First-principles data

Sr2BiNbO6 (C2/m, No. 12) by HSE → calculated energy band gap 3.00 eV
Fe6PtPd (C2/m, No. 12), C2/m site ordering by HSE → calculated energy band gap 0.00 eV
Au2In3Sb2 (Fmm2), on the lattice of Au2In3Bi2 by r²SCAN → calculated energy band gap 0.00 eV
Zr3TiS2Se6 (C2/m) by rev-vdW-DF2 → calculated energy band gap 0.00 eV
B2 PbTe, under 3 GPa pressure by GGA-PBEsol → calculated energy band gap 0.00 eV [observed: PbTe (face-centred cubic) at ambient pressure: band gap = 0.29 eV]
K2TlPO4 (Imm2) by GGA-PBEsol → calculated energy band gap 3.72 eV
C6H9AlF3NO (P21/c, No. 14) by HSE06+D3(BJ) → calculated energy band gap 4.87 eV
Rb2PbF2I4 (I4/mmm, No. 139) by GGA-PBEsol → calculated energy band gap 0.21 eV
ordered Mg0.25Cd0.25Zn0.25Hg0.25Se (Pmm2, No. 25) by AM05 → calculated energy band gap 0.56 eV
Co2Cu2Al3 (I4mm, No. 107) by MS-B86bl → calculated energy band gap 0.00 eV
C2H6N10O2 (P-1, No. 2), biaxial ε∥ = -1%, (001) plane by TASK → calculated energy band gap 4.08 eV
C4H9NO2Se (P-1, No. 2), under 1.5 GPa pressure by r²SCAN+D3(BJ) → calculated energy band gap 4.09 eV
Y3Sc2SiTe5 (C2/m, No. 12) by HSEsol+SOC → calculated energy band gap 0.00 eV
Ti3Ir2NiIn2Si (Ama2, No. 40) by HSE → calculated energy band gap 0.00 eV
SbS (P-3m1, No. 164), same cell size and shape as BiS by HSE → calculated energy band gap 0.00 eV
Nb2Mo3 (R-3m, No. 166) by HSE → calculated energy band gap 0.00 eV
Zr4N5 (C2/m) by optB88-vdW → calculated energy band gap 0.00 eV
LaCe2Sn3Bi6 (C2/m, No. 12), uniaxial strain ε = +3% along [010] by HISS → calculated energy band gap 0.00 eV
CrB-type ScSi, biaxial ε∥ = +1%, (100) plane by HSE → calculated energy band gap 0.00 eV [observed: unstrained ScSi (Cmcm): band gap = 0 eV (metallic, no gap)]
Sr3SiO (Pnma, No. 62) by HSE → calculated energy band gap 0.84 eV [observed: optical gap = 0.84 eV (from a Tauc plot for a direct gap, at room temperature, by diffuse reflectance, on a pressed powder)]
C11H12FAtN4O3 (P1) by LDA → calculated energy band gap 2.72 eV
MgPd5 (R32, No. 155) by OFR2 → calculated energy band gap 0.00 eV
ordered InAs0.125P0.375Sb0.5 (C2, No. 5) by HSE → calculated energy band gap 0.59 eV
SrCaFeSnO6 (F-43m, No. 216) by HSE → calculated energy band gap 0.00 eV